DFT results

| formula | space group | theory | result | experimental value |
|---|---|---|---|---|
| Cu2UCl6 | P-62m | r2SCAN+rVV10 | largest local moment 1.94 μ_B; μ0M 0.00 T; lowest energy among non-FM spin configurations, referenced to FM -5 meV per magnetic atom | - |
| CaPdZn | Pnma | DFT-r2SCAN | mean atomic volume 19.9 A^3/atom | - |
| LaEuIn4 | P63/mmc | DFT-r2SCAN | bulk elastic modulus 43 GPa | - |
| CsZn4TlSb4 | I4 | DFT-r2SCAN | magnetic moment per atom 0.00 μB/atom | - |
| Be2B2O5 | C2/c | DFT-r2SCAN | enthalpy of formation -2.70 eV atom⁻¹ | - |
| calcium chromite | Fd-3m | DFT-PBE | mean atomic volume 11.9 A^3/atom | CaCr2O4 (Pmmn): volume = 11.79 Å³/atom (diffraction) |
| LaCrGe3 | P63/mmc | DFT-PBE | mass density 7.06 g/cm³; cohesion energy 4.36 eV atom⁻¹; electronic DOS g(EF) 0.43 per eV per atom | - |
| LaCu3Mn4O11 | Cm | DFT-r2SCAN | mass density 6.10 g/cm³; energy relative to competing phases 93 meV atom⁻¹; cohesion energy 4.99 eV atom⁻¹; electronic DOS g(EF) 0.19 per eV per atom | - |